{"formula": "ZrO2", "sg": "P42/nmc", "case": "(100) surface, 9.0 Å film", "xc": "PBE", "electron affinity (EA) [eV]": 2.23, "measured": "ZrO2 (phase not stated): electron affinity 2.4 eV"}
{"formula": "Al3PAsSb", "sg": "Cm", "case": "(010) surface, 8.2 Å film", "xc": "r²SCAN", "electron affinity (EA) [eV]": 4.25}
{"formula": "monoclinic indium monoselenide", "sg": "C2/m", "case": "2D sheet, 1 ML", "xc": "HSE06", "electron affinity (EA) [eV]": 3.42, "measured": "InSe (layered, R3m): electron affinity 4.45 eV (few layers)"}
{"formula": "zinc-blende aluminum phosphide(1 1 0) surface", "sg": "F-43m", "case": "thickness t = 15.5 Å", "xc": "HSE06@PBE", "electron affinity (EA) [eV]": 4.27}
{"formula": "ScAlN2", "sg": "P3m1", "case": "(11-20) surface, 6.7 Å film", "xc": "revPBE", "electron affinity (EA) [eV]": 1.97}
{"formula": "ilmenite-type magnesium metagermanate(0001) surface", "case": "thickness t = 4.6 Å", "xc": "PBEsol", "electron affinity (EA) [eV]": 1.79}
{"formula": "cubic aluminum antimonide(1 1 0) surface", "case": "thickness t = 8.7 Å", "xc": "PBEsol+D3", "electron affinity (EA) [eV]": 4.22, "measured": "electron affinity 3.6 eV ((110) face, photoelectric threshold minus the band gap)"}
{"formula": "Cd2STe", "sg": "P3m1", "case": "(11-20) surface, 8.7 Å film", "xc": "PBEsol", "electron affinity (EA) [eV]": 4.04}
{"formula": "SiH", "sg": "P-3m1", "case": "sheet, 2 layers", "xc": "r²SCAN+rVV10", "electron affinity (EA) [eV]": 2.94}
{"formula": "ordered W0.5Mo0.5O2", "sg": "Cm", "case": "2D sheet, 1 ML", "xc": "PBE", "electron affinity (EA) [eV]": 5.40}
{"formula": "In2Ga3As4Sb", "sg": "Cm", "case": "(010) surface, 4.2 Å film", "xc": "PBEsol", "electron affinity (EA) [eV]": 3.70}
{"formula": "Sc5InN6(1 0 0) surface", "sg": "C2/m", "case": "thickness t = 6.8 Å", "xc": "rSCAN", "electron affinity (EA) [eV]": 2.76}